According to LAK, Ag2GdLi in P4/mmm has a total magnetic moment per atom of 2.07 μB/atom.

According to PBE, Au incorporated on the Ni sublattice (16-fold site) in AuBe5-type Ni5Hf (1/20 substitution) (remark: doubtful: it includes the strain energy of another functional's geometry) has a substitutional energy of -0.54 eV.

At the PBE level, Co8Nb3 in C2/m shows a length of lattice vector a of 8.290 angstrom, a b lattice parameter of 3.637 angstrom, a cell length c of 9.418 angstrom, a ρ_calc of 9.089 g/cc, a ⟨d_NN⟩ of 2.536 angstrom and a β (conventional cell) of 105.1 degrees.

At the r2SCAN level, Pb3C2Ge in P3m1 shows a density of electronic states g(E) within roughly 0.4 eV on either side of the Fermi level of 0.217 states/eV per atom.

At the PBEsol level, Mo incorporated on the Hf sublattice (site 2 of 2) in Zr2Hf3N5 in C2/m (1/9 substitution) shows a length of lattice vector a of 5.516 angstrom, a b lattice parameter of 3.187 angstrom, a cell length c of 13.18 angstrom, a mean distance between the dopant and its 6 nearest neighbours of 2.272 angstrom and a relative variation of the volume per atom of -0.820 %.

According to PBE, the NiFe2O3 (0 0 1) surface in I4/mmm (film thickness 6.5 Å) has a near-E_F spin polarization of -92.72 % and a maximum atom-resolved spin moment of 3.449 μ_B.

According to PBE, the nickel sulphide (1 1 0) surface in Fm-3m (film thickness 13.2 Å) has a density of electronic states g(E) within roughly 0.2 eV on either side of the Fermi level of 0.797 states/eV per atom.

Experimentally, InLa3 (Pm-3m) has a volume of 32.88 Å³/atom (diffraction). At the r2SCAN level, Cu3Au-type InLa3 shows a volume of 32.7 Å³/atom.

At the SevenNet-0 (machine-learned potential) level, Co3Mn3Si2 in R-3m shows an enthalpy of formation of -0.35 eV/atom.

According to PBEsol, the collapsed tetragonal calcium iron arsenide (1 0 0) surface in I4/mmm (film thickness 7.9 Å) (remark: doubtful) has a density of electronic states g(E) within roughly 0.2 eV on either side of the Fermi level of 1.156 states/eV per atom.

At the PET-OMat-S (machine-learned potential) level, corundum-type lutetium sesquisulfide shows a volume of 23.8 Å³/atom.

At the MACE-MPA-0+D3(BJ) (machine-learned potential) level, AlGa5Sb2As4 in P1 shows a Hill shear modulus of 30.33 GPa, an E_Hill of 78.57 GPa, an ω_max(Γ) of the simulation cell of 340.0 cm^-1, a mixing energy relative to Ga5AlSb6 and Ga5AlAs6 in the C222 structure of 17.06 meV/atom, an isotropic Poisson ratio (VRH) of 0.295 and an empirical-model Hv of 4.580 GPa.

According to PBEsol, the (010) surface of CoPtSi2 in Pmc21 (5.9 Å film) has a specific surface energy of 2.37 J m-2.

According to PBE, a neutral vacant W site in CuW in P4/mmm (32-atom supercell) has an average outward displacement of the defect's nearest neighbors of -0.029 angstrom and a max. displacement of host atoms of 0.044 angstrom.

According to r2SCAN, PbSi5Ge4C2 in Cm has a ρ_calc of 4.910 g/cc, a ⟨d_NN⟩ of 2.139 angstrom, a length of lattice vector a of 16.42 angstrom, a b lattice parameter of 3.733 angstrom, a cell length c of 7.488 angstrom and a β (conventional cell) of 102.6 degrees.

At the PBE+D3(BJ) level, the tetragonal germanium(IV) oxide (1 0 0) surface (film thickness 6.6 Å) shows an EA of 6.03 eV.